Formula, Symmetry, System, Method, Remark, Result, experiment
corundum-type In2O3, #167, -, PBEsol, -, lattice constant a 5.517 Å; lattice constant c 14.54 Å; density 7.219 g/cm³; mean distance to the nearest neighbour 2.132 Å; mean distance from In to its 6 nearest neighbours 2.196 Å, "a = 5.487, c = 14.51 Å (α, corundum), density = 7.311 g/cm³ (hexagonal)"
CSi2, C2/m, "As substituting for Si (next to 1 C), 4.17% As", PBE, -, lattice constant a 11.31 Å; lattice constant b 3.274 Å; lattice constant c 4.871 Å; mean distance from the doped site to its nearest neighbour 2.109 Å; change in volume per atom 0.985 %, -
PdAuSn2 (11-20), #164, film 4.2 angstroms in thickness, PBEsol, -, mean distance to the nearest neighbour 2.686 Å; distance between the film's outermost nuclei 2.922 Å; shortest distance between two atoms 2.664 Å, -
Tl6Al4Ga2S3Se9, #8, -, PBE+D4, doubtful: it includes the strain energy of another functional's geometry, energy of mixing from Tl2Ga2SSe3 and Tl2Al2SSe3 in the P3m1 structure -5.419 meV/atom, -
Li3In (1 0 0), #139, film 8.4 angstroms in thickness, vdW-DF-cx, -, density of states within about 0.2 eV of the Fermi level 0.444 states/eV per atom, -
TaNb2P3 (0 1 0), #9, film 14.1 angstroms in thickness, PET-OMAD-S (machine-learned potential), -, surface energy 2.50 J/m2, -
ZrMo2S6, #8, "two-dimensional (2D) nanosheet, 1 layer thick", PBE+D3(BJ), -, work function 5.94 eV, -
Pd, Fm-3m, "(001) surface, 9.8 Å film", r²SCAN+SOC, -, work function 5.07 eV, "Pd (Fm-3m): work function = 5 eV (polycrystal, preferred literature value)"
WSSe, P-3m1, "sheet, 4 layers", HSE06@PBE, -, ionization energy 4.62 eV, -
ordered Hf0.5Ti0.5GaAs, #5, "Zr atom occupying a Ti lattice site, substitution level 1/6", r2SCAN, -, density of states within about 0.4 eV of the Fermi level 0.298 states/eV per atom, -
ordered Sn0.1Ge0.9, #160, "Al atom occupying a Sn lattice site, substitution level 1/4", PBEsol, -, substitution energy -0.17 eV, -
Ga2AlAs2Sb (11-20), #156, film 4.2 angstroms in thickness, PBE, -, mean distance to the nearest neighbour 2.473 Å; distance between the film's outermost nuclei 2.989 Å; shortest distance between two atoms 2.423 Å, -
NiNb2S5, Cmcm, "sheet, 1 layer", PBE, doubtful: it includes the strain energy of another functional's geometry, formation energy -0.96 eV/atom, -
Ti2NbAl3 (10-10), #164, film 15.6 angstroms in thickness, PBEsol, -, surface energy 2.07 J/m2, -
RuIn3 (0 0 1), #136, film 7.2 angstroms in thickness, PBEsol, -, surface energy 1.47 J/m2, -
AlGa2N3 (1 0 0), #44, film 7.9 angstroms in thickness, r2SCAN, -, calculated smallest direct gap 2.357 eV, "AlGa2N3 (alloy, P63mc): band gap = 4.09 eV (film, photoluminescence peak)"
Cr3Mo3Si2, #155, -, MACE-MPA-0 (machine-learned potential), -, energy of mixing from Cr3Si and Mo3Si in the Pm-3n structure 55.28 meV/atom, -
ordered Na0.75Li0.25H, #221, -, PBE, -, mean electron effective mass 0.64 m_e, -
B2 CaCd, Pm-3m, -, PBE, -, lattice constant a 3.847 Å; density 4.447 g/cm³; mean distance to the nearest neighbour 3.332 Å; mean distance from Ca to its 8 nearest neighbours 3.332 Å, a = 3.83 Å (bcc)
Ta2Ga3Ag3, #115, -, rSCAN, -, density of states within about 0.4 eV of the Fermi level 0.676 states/eV per atom, -
InGa5N6 (10-10), #157, film 9.7 angstroms in thickness, PET-OMat-S (machine-learned potential), -, surface energy 1.56 J/m2, -
CsKNaAlH6, F-43m, -, PET-OMat-S (machine-learned potential), -, volume 14.9 Å³/atom, -
GeSe2, -, "neutral Se-on-Ge antisite in a sheet, 36-atom cell", PBE, -, electron affinity 4.41 eV, -
Ti2CSi, Pmc21, -, PBEsol, -, density of states within about 0.2 eV of the Fermi level 0.262 states/eV per atom; shear modulus (Hill average) 136.6 GPa; Young's modulus (Hill average) 334.8 GPa; Poisson's ratio (Hill average) 0.225; longitudinal speed of sound in a polycrystal 8.905 km/s; transverse speed of sound in a polycrystal 5.302 km/s, -
InAlN2, Pmc21, "neutral Al vacancy, 32-atom cell, from the pure elements", PBE, -, formation energy 8.88 eV, -
Fe2Co4Ni, -, "(100) film, about 10 Å thick (on the ordered crystal's own axes)", r2SCAN, -, net magnetic moment 1.96 μB/atom, -
LiAlS2 (11-20), #160, film 5.7 angstroms in thickness, PBE, -, mean distance to the nearest neighbour 2.227 Å; distance between the film's outermost nuclei 4.470 Å; shortest distance between two atoms 2.118 Å, -
ordered In0.5Ga0.25Al0.25As (0 1 0), #8, film 4.2 angstroms in thickness, PBE, -, mean distance to the nearest neighbour 2.485 Å; distance between the film's outermost nuclei 2.886 Å; shortest distance between two atoms 2.425 Å, -
GeSi2N4 (0 1 0), #11, film 4.4 angstroms in thickness, PBE, doubtful: it includes the strain energy of another functional's geometry, surface energy 2.51 J/m2, -
chalcopyrite AgGaS2 (1 1 0), #122, film 8.2 angstroms in thickness, PW91, -, electron affinity 4.39 eV, -
GaAlNP, Cm, -, PET-OMAD-S (machine-learned potential), without LO-TO splitting, highest zone-center phonon frequency 571 cm-1, -
ordered Ga0.5Al0.5Sb0.75P0.25, #156, -, PBEsol, doubtful: the cell and its end members may not have kept one structure, energy of mixing from GaAlP2 and GaAlSb2 in the P3m1 structure 44.61 meV/atom, -